Q: What does rVV10 give for VPt2S3Se3 (P3m1)?
A: The wavenumber of the lowest-lying optical phonon at the Brillouin zone centre (negative if imaginary) is 29.04 cm^-1.

Task: estimate the HSE06 result for SrAl2C2 (P-3m1) (+1% (0001) biaxial strain, out-of-plane dimension fixed).
Answer: calculated Eg 1.14 eV

Task: estimate the PBEsol result for RbCs2TeF (P4/mmm).
Answer: mh* (harmonic average over directions) 0.530 m_e, G_VRH 10.87 GPa, Hill Young's modulus EH 27.38 GPa, elastic constant C11 39.39 GPa and elastic constant C12 7.42 GPa

Q: What does GFN1-xTB (tight binding) give for Ti3N (R-3c)?
A: The G_VRH is 66.72 GPa, the Hill Young's modulus EH is 178.6 GPa, the elastic constant C11 is 268.8 GPa, the elastic constant C12 is 143.5 GPa, the elastic constant C13 is 138.0 GPa and the elastic constant C33 is 283.9 GPa.

Q: What does HSE06 give for HfMo2VC4 (P4/mmm)?
A: The N(E) within ~0.2 eV of EF is 0.347 states/eV per atom.

Task: estimate the r2SCAN result for In3Ga2AlAs6 (P-4m2).
Answer: mh* (harmonic average over directions) 0.099 m_e

Task: estimate the PBEsol result for NbPd6Ga (P4/mmm) (at the lattice parameters of NbNi6Ga).
Answer: room-temperature resistivity 11.6 micro-ohm cm

Task: estimate the PBEsol result for Sr2RuAgSi2 (P-4m2).
Answer: N(E) within ~0.2 eV of EF 0.527 states/eV per atom, G_VRH 24.95 GPa, Hill Young's modulus EH 57.68 GPa, elastic constant C11 90.93 GPa, elastic constant C12 22.64 GPa and elastic constant C13 21.71 GPa

Task: estimate the r2SCAN result for ScSbNi2O6 (R3) (-1% (11-20) biaxial strain) (remark: not the ground state).
Answer: wavenumber of the lowest-lying optical phonon at the Brillouin zone centre (negative if imaginary) 179.1 cm^-1

Q: What does LDA give for Zn2Ga2O5 (R3m)?
A: The average electron effective mass is 0.19 m_e.

Q: What does SevenNet-l3i5 (machine-learned potential) give for Ga4Al3P3Sb4 (R3m) (sheared by +2.25% between the [0001] and [1-100] axes)?
A: The wavenumber of the lowest-lying optical phonon at the Brillouin zone centre (negative if imaginary) is 29.91 cm^-1.

Task: estimate the PBEsol result for ordered BaHf0.5Zr0.5O3 (Fm-3m).
Answer: atomic volume 14.4 Å³ per atom

Task: estimate the optB86b-vdW result for Hf3V2CN4 (P3m1) (on the lattice of Nb3V2CN4) (remark: doubtful).
Answer: magnetic moment per atom 0.05 μB per atom

Q: What does WC give for ordered PbS0.5Se0.5 (I41/amd) (under 2 GPa)?
A: The atomic volume is 26.7 Å³ per atom.

Task: estimate the PET-OMat-S (machine-learned potential) result for CsNa2LaBr6 (R3).
Answer: wavenumber of the lowest-lying optical phonon at the Brillouin zone centre (negative if imaginary) 31.92 cm^-1

Task: estimate the LDA result for MgNi2AsP (Fmm2).
Answer: calculated Eg 0.00 eV

Task: estimate the PET-OMat-S+D3(BJ) (machine-learned potential) result for Rb4SeTe (R-3m) (-2.4% biaxial strain in the (11-20) plane).
Answer: E_strain 3.587 meV per atom and mean biaxial stress (tension positive) -0.540 GPa

Q: What does LDA give for fluorite-type AuIn2?
A: The atomic volume is 22.4 Å³ per atom.
When it is measured, the volume is 22.91 Å³/atom (diffraction).

Q: What does MS1 give for GeSiC (P-3m1) (remark: doubtful: so small a gap may close between the k-points)?
A: The calculated Eg is 0.08 eV.

Q: What does HSE06 give for ordered Mg0.4Cd0.4Zn0.2Se (Imm2) (at the lattice parameters of Mg2Cd2ZnS5)?
A: The calculated minimum direct band gap is 2.854 eV.

Q: What does HSE06 give for Ba3SeTe2 (P-3m1) (at the lattice parameters of Pb3SeTe2)?
A: The calculated minimum direct band gap is 1.936 eV.

Task: estimate the r2SCAN result for YInGaAlN4 (Pm).
Answer: atomic volume 13.5 Å³ per atom

Q: What does PET-OMAD-S (machine-learned potential) give for CaHgO2 (R-3m) (remark: without LO-TO splitting)?
A: The highest-frequency Γ mode without LO–TO splitting is 649 cm^-1.

Task: estimate the PET-OMat-S (machine-learned potential) result for SnS3 (P4/mmm).
Answer: wavenumber of the lowest-lying optical phonon at the Brillouin zone centre (negative if imaginary) 76.59 cm^-1